First-principles data

Zr3Co2Au intermetallic [P4/mmm]
functional: HSE
remark: doubtful: the cells may be in different spin or electronic states, so their differences needn't come from the stated change
electronic density of states near the Fermi level (within about 0.4 eV): 0.537 states/eV per atom

Y6CSe3S2 [C2/m], (100) surface, 9.5-Å-thick slab
functional: r²SCAN
work function: 3.39 eV

half-Heusler VRuSb, (110) surface, 6.3-Å-thick slab
functional: HSE
ionization potential (IP): 4.39 eV

Ga4P3Sb [Cm], (010) surface, 4.0 Å film
functional: SevenNet-l3i5 (machine-learned potential)
surface energy γ: 0.47 J/m2

Y2IrNi intermetallic [Fm-3m], (110) surface, 9.5-Å-thick slab
functional: r²SCAN
electronic density of states near the Fermi level (within about 0.2 eV): 0.588 states/eV per atom

Ta3W3Mo intermetallic [R3m], neutral V_Ta (next to 2 Ta and 6 W), pure-element reservoirs, 28-atom supercell
functional: optB88-vdW
remark: doubtful: it includes the strain energy of another functional's geometry
E_f: 3.66 eV

calcium lanthanum silver germanide Ca2LaAg2Ge2 [R-3m]
functional: PET-OMat-S (machine-learned potential)
VRH shear modulus G: 30.07 GPa
E_VRH: 72.92 GPa
elastic stiffness c11: 113.2 GPa
elastic stiffness c12: 38.02 GPa
elastic stiffness c13: 25.09 GPa
elastic stiffness c33: 38.25 GPa

MnCoO4 [C2/m], sheet, 3 layers
functional: MGGAC
ionization potential (IP): 8.87 eV

rock-salt InAs [Fm-3m], Si_In, 25% Si-doped
functional: r²SCAN
cell length a: 5.692 Å
mean dopant–neighbour distance over the 6 closest atoms: 2.895 Å
relative change in mean atomic volume: 0.273 %

C40 VSi2
functional: GGA-PBEsol
cell volume per atom: 12.5 Å^3/atom
experiment: volume 12.82 Å³/atom (diffraction)

scandium silicide Sc3Si5 [P1], neutral V_Sc (8-fold site), supercell of 32 atoms, under silicon-rich conditions
functional: HSE
remark: doubtful: it includes the strain energy of another functional's geometry
E_f: 2.10 eV

magnesium lanthanum nickel phosphide MgLaNi2P2 [P-3m1], (11-20) surface, 4.0-Å-thick slab
functional: HSE
electronic density of states near the Fermi level (within about 0.2 eV): 0.292 states/eV per atom

2H beta-CuCNS, Se_C, 1/8 substitution
functional: HSE
calculated largest eigenvalue gap in the neighborhood of the Fermi level: 1.611 eV
calculated energy gap between occupied and unoccupied states: 1.349 eV
experiment: undoped CuCNS (P63mc): band gap 3.6 eV

TiNb2Mo3 intermetallic [P4/mmm], Ta_Nb, 1/8 substitution
functional: r²SCAN
electronic density of states near the Fermi level (within about 0.4 eV): 1.032 states/eV per atom

Zn5S3Se2 [C2]
functional: optPBE-vdW
enthalpy of formation: -0.84 eV atom⁻¹

zirconium tin sulfide ZrSnS4, neutral V_Zr in a sheet, pure-element reservoirs, 36-atom supercell
functional: DFT-LDA
remark: doubtful: it includes the strain energy of another functional's geometry
E_f: 6.62 eV